| formula | space group | system | experimental value | method | remark | calculated minimum vertical band gap [eV] |
|---|---|---|---|---|---|---|
| MoW3S8 | Imm2 | - | Mo0.25W0.75S2 (alloy, P63/mmc): optical gap 1.9 eV (1 layer, reflectance contrast at room temperature) | WC | - | 1.549 |
| LaYAl2O6 | P4/mmm, #123 | at 7.5 GPa | - | optB88-vdW | - | 3.647 |
| BaCaHf2O6 | P4/mmm, #123 | - | - | HSE06@PBE | - | 5.738 |
| CdI2-type tin diselenide | - | +1.5% uniaxial deformation along [1-100] | unstrained SnSe2 (CdI2 type, P-3m1): smallest direct gap 1.97 eV (single crystal, 77 K, allowed direct transitions, optical absorption edge) | GW (G0W0 from PBE) | - | 1.125 |
| zinc silicon nitride (ZnSiN2) | R3m, #160 | under biaxial strain of +0.8% in the (0001) plane | - | PBE0@PBE | - | 2.636 |
| KInBrI | R3m, #160 | at 1.5 GPa | - | PW91 | - | 2.534 |
| cubic LaAlO3 | Pm-3m | +3% uniaxial strain along [110] | unstrained LaAlO3 (perovskite, R-3c): band gap 5.6 eV | GW (G0W0 from PBE) | - | 4.562 |
| aluminum nitride (AlN) | - | - | band gap 6.2 eV (2H, direct) | PBE+D3 | - | 4.245 |
| wurtzite boron phosphide | - | - | BP (F-43m): smallest direct gap 4.25 eV (film, photo- and electroreflectance) | DFT-PBEsol | - | 2.684 |
| In7P5As2 | R3m, #160 | under biaxial strain of +1% in the (0001) plane | - | PBE+D3(BJ) | doubtful: the gap is so narrow that the bands may be crossed or inverted | 0.021 |
| Ga3P2N | Cc, #9 | +1% uniaxial deformation along [100] | - | HSE06@PBE | - | 1.906 |
| HfTi3O8 | C2/m, #12 | - | - | DFT-r2SCAN | - | 2.336 |